First-principles data

| Crystal | Space group | System | Theory | Remark | Result | experiment |
|---|---|---|---|---|---|---|
| HSeTl | #107 | with the lattice vectors of CsHSe | DFT-HSE06 | - | calculated band gap 2.60 eV | - |
| N6Nb2TiZr3 | #12 | - | SevenNet-0 (machine-learned potential) | - | polycrystalline shear modulus in the Voigt-Reuss-Hill approximation 94.45 GPa; aggregate Young's modulus Y (VRH) 255.5 GPa; Γ-point frequency of the computational cell's topmost phonon branch 486.8 cm^-1; mixing enthalpy with respect to P4/mmm ZrNbN2 and P4/mmm ZrTiN2 -21.16 meV atom⁻¹; ν_VRH 0.353; longitudinal wave speed c_L in a polycrystal 7.647 km s⁻¹ | - |
| Ag2PdY3 | #123 | - | AM05 | - | near-Fermi-level density of states (DOS, window half-width ≈ 0.4 eV) 0.770 states/eV per atom | - |
| GeTiZr | #129 | - | DFT-PBEsol | - | V/N 17.9 Å3/atom | - |
| Al2As6BGaIn2 | #8 | - | DFT-r2SCAN | - | Al–neighbour distance averaged over the 4 closest atoms 2.450 Å; In–neighbour distance averaged over the 4 closest atoms 2.615 Å | - |
| B4Ga3P7 | #119 | biaxial ε_∥ = -2%, (100) plane | r2SCAN+D4 | - | calculated band gap 0.20 eV | - |
| Mg2ZnO3 | Cmc21 | - | HSE06+BSE | - | BSE refractive index at 589 nm 1.867 | - |
| CuHfTa | #107 | - | PET-MAD-S 1.6 (machine-learned potential) | - | polycrystalline shear modulus in the Voigt-Reuss-Hill approximation 33.01 GPa; aggregate Young's modulus Y (VRH) 91.95 GPa; second-order elastic constant C11 186.8 GPa; second-order elastic constant C12 100.9 GPa; second-order elastic constant C13 139.2 GPa; second-order elastic constant C33 151.0 GPa | - |
| Ge2NbSi2Ti | #22 | - | DFT-PBEsol | - | near-Fermi-level density of states (DOS, window half-width ≈ 0.2 eV) 0.283 states/eV per atom; polycrystalline shear modulus in the Voigt-Reuss-Hill approximation 116.2 GPa; aggregate Young's modulus Y (VRH) 279.0 GPa; intraband plasma frequency ω_p (isotropic average) 4.167 eV; ρ_0λ averaged over transport directions 20.41 10⁻¹⁶ Ω m²; ν_VRH 0.201 | - |
| Ti2SSe2Te | P3m1 | - | DFT (LDA) | - | formation enthalpy -1.13 eV/atom | - |
| Ag2Se | Cmcm | on the lattice of Ag2S | DFT-HSE06 | doubtful: it relaxed to a cell whose proportions differ from the given one's by over 8% | calculated band gap 1.58 eV | unstrained Ag2Se (P212121): band gap = 0.08 eV (293 K) |
| CoIn | Pm-3m | - | DFT (LDA) | - | formation enthalpy 0.03 eV/atom | - |
| Ba3CdO8Sn2 | #6 | - | r2SCAN+D3(BJ) | - | harmonic average of the effective mass of holes over crystal directions 2.264 m₀ | - |
| VWCN | P3m1 | - | PET-OMat-S (machine-learned potential) | - | polycrystalline shear modulus in the Voigt-Reuss-Hill approximation 230.1 GPa; aggregate Young's modulus Y (VRH) 562.6 GPa; second-order elastic constant C11 639.4 GPa; second-order elastic constant C12 171.0 GPa; second-order elastic constant C13 154.7 GPa; second-order elastic constant C33 816.8 GPa | - |
| GeSi4Sn | #156 | - | DFT-PBEsol | - | near-Fermi-level density of states (DOS, window half-width ≈ 0.4 eV) 0.103 states/eV per atom | - |
| P2Si2TaV | #99 | - | DFT-r2SCAN | - | V/N 14.2 Å3/atom | - |
| monoclinic gallium sesquioxide | - | [100] axis strained uniaxially by -1.6% | GFN1-xTB (tight binding) | - | V/N 11.1 Å3/atom | unstrained Ga2O3 (C2/m): volume = 10.44 Å³/atom (273 K, diffraction) |
| Hg2MgSe2Te | #44 | - | TM | doubtful: the gap is so narrow that the bands may be inverted | conduction-band effective mass 0.04 m₀ | - |
| Be2S3SeZn2 | #8 | - | HSE06+BSE | - | BSE refractive index at 589 nm 2.566 | - |
| CGe3Si2 | #156 | biaxial ε_∥ = -1%, (10-10) plane | HISS | - | V/N 17.5 Å3/atom | - |
| AsInTeZn | #160 | - | DFT-PBEsol | without LO-TO splitting | ω_max(Γ) 228 cm^-1 | - |
| Bi4ClI3Te4 | #8 | - | rVV10 | without LO-TO splitting | ω_max(Γ) 158 cm^-1 | - |
| chalcopyrite As2BeSi | #122 | - | rMS-RPBEl | - | V/N 19.3 Å3/atom | - |
| Al2ILiS3 | #8 | - | PET-MAD-S 1.6 (machine-learned potential) | - | lowest optical-branch frequency at the BZ center (negative for an imaginary mode) 45.44 cm^-1 | - |
| S2Se2TiW | #156 | - | DFT (LDA) | - | calculated band gap 0.00 eV | - |
| orthorhombic lanthanum orthotantalate | - | - | GW (G0W0@PBEsol) | - | calculated band gap 5.07 eV | - |
| Au3Cu5 | Cmmm | +1.2% biaxial strain in the (001) plane | MACE-MPA-0 (machine-learned potential) | - | strain energy E_s 1.408 meV atom⁻¹; average of the two in-plane principal stresses (tension taken as positive) 1.250 GPa | - |
| KInS | P21/m | - | DFT-PBEsol | without LO-TO splitting | ω_max(Γ) 226 cm^-1 | - |
| Mo3B4 | Immm | - | DFT-r2SCAN | - | lowest optical-branch frequency at the BZ center (negative for an imaginary mode) 86.73 cm^-1 | - |
| La3LuO6 | #156 | [0001] axis strained uniaxially by +1.2% | DFT-PBEsol | - | strain energy E_s 0.676 meV atom⁻¹; uniaxial tensile stress (negative in compression) 1.202 GPa | - |
| At6Cs4KNa | #12 | - | r2SCAN-L | doubtful: it includes the strain energy of another functional's geometry | formation enthalpy -1.64 eV/atom | - |
| Cd2SrWO6 | C2/m | - | PET-OMAD-S+D3(BJ) (machine-learned potential) | - | polycrystalline shear modulus in the Voigt-Reuss-Hill approximation 52.97 GPa; aggregate Young's modulus Y (VRH) 139.5 GPa; ν_VRH 0.317; longitudinal wave speed c_L in a polycrystal 5.192 km s⁻¹; polycrystalline transverse sound velocity 2.689 km s⁻¹; Debye temperature from elastic constants 377.1 K | - |